Simulation summary

Calculations on intermetallic Sc$_3$MgCo$_2$ [P4/mmm, no. 123] with r²SCAN yield a largest atomic magnetic moment of 1.32 μ_B, a magnetisation μ$_{0M}$ of 0.11 T, an abs((N_↑ − N_↓)/(N_↑ + N_↓)) at E$_F$ of 86 % and a lowest energy among non-FM spin configurations, referenced to FM of 12 meV per magnetic atom.
Calculations on the mercury cadmium vanadium oxide Hg$_{12}$Cd$_{11}$VO$_{24}$ [C2/m, no. 12] with r²SCAN (remark: the magnetic order is undecided) yield a largest atomic magnetic moment of 1.42 μ_B, a magnetisation μ$_{0M}$ of 0.00 T, an abs((N_↑ − N_↓)/(N_↑ + N_↓)) at E$_F$ of 0.00 % and a lowest energy among non-FM spin configurations, referenced to FM of -2 meV per magnetic atom.
Calculations on the barium terbium nickel oxide BaTb$_2$NiO$_5$ [Immm, no. 71] with r2SCAN+U (remark: 4f moments left out) yield a largest atomic magnetic moment of 1.61 μ_B, a magnetisation μ$_{0M}$ of 0.00 T and a lowest energy among non-FM spin configurations, referenced to FM of -57 meV per magnetic atom.
With r2SCAN+U, we obtain for BiFeO3 [P4mm] a largest atomic magnetic moment of 3.73 μ_B, a magnetisation μ$_{0M}$ of 0.00 T and a lowest energy among non-FM spin configurations, referenced to FM of -139 meV per magnetic atom. Experimentally, BiFeO3 (rhombohedral R3c) has a saturation magnetisation of 0.0149 T (film, 298 K, weak ferromagnetism, maximum field 30 kOe, substrate contribution subtracted, magnetic hysteresis loop). Experimentally, BiFeO3 (R3c) has an ordered moment of 3.9 μB (for Fe, give or take 0.2, including the spin that spreads onto neighbouring oxygen, at 5 K, by inelastic neutron scattering, on a single crystal).
With r²SCAN, we obtain for Mn2Fe [I4/mmm] a largest atomic magnetic moment of 3.31 μ_B, a magnetisation μ$_{0M}$ of 0.00 T, an abs((N_↑ − N_↓)/(N_↑ + N_↓)) at E$_F$ of 0.00 % and a lowest energy among non-FM spin configurations, referenced to FM of -152 meV per magnetic atom.
Calculations on NiCu2 [P-3m1] with r²SCAN (remark: the magnetic order is undecided) yield a largest atomic magnetic moment of 0.41 μ_B, a magnetisation μ$_{0M}$ of 0.00 T, an abs((N_↑ − N_↓)/(N_↑ + N_↓)) at E$_F$ of 0.00 % and a lowest energy among non-FM spin configurations, referenced to FM of -1 meV per magnetic atom.
With r²SCAN, we obtain for the gadolinium ruthenium oxide GdRuO$_4$ [C2/c, no. 15] a largest atomic magnetic moment of 6.85 μ_B, a magnetisation μ$_{0M}$ of 0.00 T and a lowest energy among non-FM spin configurations, referenced to FM of -25 meV per magnetic atom.
With r²SCAN, we obtain for β-V$_2$O(PO$_4$) [I4$_1$/amd, no. 141] a largest atomic magnetic moment of 1.91 μ_B, a magnetisation μ$_{0M}$ of 0.65 T, an abs((N_↑ − N_↓)/(N_↑ + N_↓)) at E$_F$ of 100 % and a lowest energy among non-FM spin configurations, referenced to FM of 8 meV per magnetic atom. In the lab, V2O(PO4) (C2/c) shows an ordered moment of 1.4 μB (single crystal, for V, 4 K, single-crystal neutron diffraction). In the lab, VP0.5O2.5 (alloy, C2/c) shows a saturation moment per atom of 0.0675 μB (2 K, magnetisation).
With r2SCAN+rVV10, we obtain for intermetallic CaNdBi [I4/mmm, no. 139] (remark: 4f moments left out; the magnetic order is undecided) a largest atomic magnetic moment of 0.26 μ_B, a magnetisation μ$_{0M}$ of 0.05 T, an abs((N_↑ − N_↓)/(N_↑ + N_↓)) at E$_F$ of 1 % and a lowest energy among non-FM spin configurations, referenced to FM of 0.0 meV per magnetic atom.
With r²SCAN, we obtain for ZnNiAl4O8 [F-43m] (remark: the magnetic order is undecided) a largest atomic magnetic moment of 1.63 μ_B, a magnetisation μ$_{0M}$ of 0.18 T and a lowest energy among non-FM spin configurations, referenced to FM of -4 meV per magnetic atom.
Calculations on the lanthanum nickel oxide La$_{12}$Ni$_6$O$_{25}$ [C222, no. 21] with r²SCAN (remark: the magnetic order is undecided) yield a largest atomic magnetic moment of 1.43 μ_B, a magnetisation μ$_{0M}$ of 0.07 T, an abs((N_↑ − N_↓)/(N_↑ + N_↓)) at E$_F$ of 28 % and a lowest energy among non-FM spin configurations, referenced to FM of -1 meV per magnetic atom.
With r2SCAN+rVV10, we obtain for CoHF$_3$ [P2$_1$/c, no. 14] a largest atomic magnetic moment of 2.60 μ_B, a magnetisation μ$_{0M}$ of 0.00 T and a lowest energy among non-FM spin configurations, referenced to FM of -31 meV per magnetic atom.